Calculated properties

| Formula | Symmetry | System | Theory | Remark | Result | experiment |
|---|---|---|---|---|---|---|
| Ta₃Sb₂ (tantalum antimonide) | R-3m | - | r2SCAN+rVV10 | - | electronic DOS in a window of about ±0.2 eV centered on the Fermi energy 0.543 states/eV per atom | - |
| GeSnO₄ | F-43m | - | DFT (PBEsol) | - | electron effective mass 0.29 m_e | - |
| Ru2RhAl3 | Pmmm | - | DFT-LDA | doubtful | electronic DOS in a window of about ±0.4 eV centered on the Fermi energy 0.520 states/eV per atom | - |
| HfZrNiSi2 | I-4m2 | - | DFT (PBEsol) | - | formation enthalpy -0.45 eV per atom | - |
| K₂TaNbO₆ (potassium tantalum niobium oxide) | P4/mmm | shear strain of +5.4% between the [001] and [100] directions | PBEsol0 | doubtful: it includes the strain energy of another functional's geometry | ΔE vs. the undeformed cell 11.91 meV/atom | - |
| Ti3Ir3Ge2Si | P3 | on the lattice of Ti3Co3Ge2Si | r2SCAN meta-GGA | - | electronic DOS in a window of about ±0.2 eV centered on the Fermi energy 0.513 states/eV per atom | - |
| Cu | Im-3m | under 9 GPa pressure | rSCAN | doubtful: it includes the strain energy of another functional's geometry | enthalpy relative to hcp 28.56 meV/atom | - |
| PbSnO₃ (lead tin oxide) | Amm2 | - | GW (G₀W₀@PBE) | - | theoretical direct band gap 3.625 eV | PbSnO3 (Fd-3m): band gap 2.8 eV (powder, UV-vis diffuse reflectance) |
| NbO₂ (niobium oxide) | - | 2D form, +0.5% in-plane biaxial strain | PET-OMAD-S (machine-learned potential) | - | ΔE vs. the undeformed cell 0.999 meV/atom; average in-plane stress (tensile positive) 1.277 N/m | - |
| ZrCrN2 | P4/mmm | - | r2SCAN meta-GGA | - | magnetic moment per atom 0.79 Bohr magnetons per atom | - |
| K₂TiF₆ (potassium titanium fluoride) | P-3m1 | shear strain of +4.5% between the [11-20] and [1-100] directions | DFT (PBE) | - | theoretical bandgap 5.01 eV | - |
| HfNbN₂ (hafnium niobium nitride) | C2/m | +2.4% [100] uniaxial strain | DFT (PBEsol) | - | theoretical bandgap 0.00 eV | - |
| ζ-Zn₁₃Fe | - | under biaxial strain of -0.8% in the (001) plane | DFT (PBE) | - | electronic DOS in a window of about ±0.4 eV centered on the Fermi energy 0.283 states/eV per atom | - |
| MgZnO₂ (magnesium zinc oxide) | P3m1 | under uniaxial strain of -1.5% in the [1-100] direction, other dimensions fixed | PET-OMAD-S (machine-learned potential) | - | ΔE vs. the undeformed cell 1.612 meV/atom; σ (uniaxial, tension positive) -2.907 GPa | - |
| Mg₄As₂O₉ | P-3 | - | DFT (PBE) | - | cell volume per atom 10.2 Å^3/atom | - |
| Co₃LaB₄O₁₂ | R32 | ε_biax = +3% in the (0001) plane, all other strains zero | DFT (PBEsol) | - | electron effective mass 1.62 m_e | - |
| WNbSe₃Te | P3m1 | ε_biax = +2.25% in the (0001) plane, all other strains zero | PBE+D3(BJ) | - | electronic DOS in a window of about ±0.2 eV centered on the Fermi energy 0.570 states/eV per atom; ΔE vs. the undeformed cell 11.51 meV/atom; average in-plane stress (tensile positive) 3.973 GPa | - |
| HfMoN₂ (hafnium molybdenum nitride) | P-6 | - | MACE-MPA-0 (machine-learned potential) | - | wavenumber of the lowest-lying optical phonon at the Brillouin zone centre (negative if imaginary) 70.18 cm⁻¹ | - |
| 1T-PdTe₂ | - | under biaxial strain of +0.8% in the (0001) plane | DFT (PBEsol) | - | theoretical bandgap 0.00 eV | unstrained PdTe2 (P-3m1): band gap 0 eV (a metal, no gap) |
| YGe₂SbTe₅ | P3m1 | at the lattice parameters of ScGe₂SbTe₅ | rVV10 | - | G_VRH 27.86 GPa; Young's modulus (Voigt–Reuss–Hill average) 70.06 GPa; elastic modulus C11 86.31 GPa; elastic modulus C12 23.56 GPa; elastic modulus C13 33.90 GPa | - |
| PbHfO₃ (lead hafnium oxide) | P4mm | - | DFT (PBEsol) | - | wavenumber of the lowest-lying optical phonon at the Brillouin zone centre (negative if imaginary) -54.17 cm⁻¹ | - |
| InGaAs₂ (indium gallium arsenide) | Cm | under biaxial strain of -1% in the (001) plane | DFT (PBEsol) | - | length of lattice vector a 17.88 angstrom; unit-cell parameter b 4.111 angstrom; c 8.387 angstrom; volumetric mass density 5.550 g cm⁻³; ⟨dNN⟩ 2.486 angstrom; shortest In–neighbor distance in the first coordination shell 2.584 angstrom | - |
| Ca-In-Bi compound Ca₄InBi | P4mm | - | PET-MAD-S 1.6 (machine-learned potential) | - | formation enthalpy -0.65 eV per atom | - |
| Al4GaN5 | R-3m | - | PET-MAD-S 1.6 (machine-learned potential) | - | cell volume per atom 8.5 Å^3/atom | - |
| Ti-W compound TiW₄ | R-3m | - | DFT (PBE) | - | formation enthalpy -0.10 eV per atom | - |
| CrFeNi₂P₂ (chromium iron nickel phosphide) | P-62m | - | DFT (PBE) | - | length of lattice vector a 5.824 angstrom; c 6.917 angstrom; volumetric mass density 7.041 g cm⁻³; ⟨dNN⟩ 2.256 angstrom | - |
| chalcopyrite CuInSe2 | I-42d | -3% uniaxial strain along [001] | revPBE+D3 | - | ΔE vs. the undeformed cell 2.170 meV/atom; σ (uniaxial, tension positive) -0.880 GPa | - |
| Co-Pt-Pd-Ni compound CoPtPdNi | Pmmm | - | EAM (force field) | - | B0 209 GPa | - |
| AgNiP (silver nickel phosphide) | Pnma | - | DFT-LDA | - | cell volume per atom 13.2 Å^3/atom | - |
| zinc-blende GaN | - | under biaxial strain of +1.2% in the (001) plane | DFT (PBEsol) | - | cell volume per atom 11.5 Å^3/atom | unstrained GaN (P63mc): volume 11.52 Å³/atom (diffraction) |
| GeC₇ | P-43m | under biaxial strain of +1% in the (001) plane | HSEsol | - | theoretical direct band gap 3.158 eV | - |
| WAu₈SSe₆ | P3m1 | - | r2SCAN meta-GGA | - | electronic DOS in a window of about ±0.4 eV centered on the Fermi energy 0.691 states/eV per atom | - |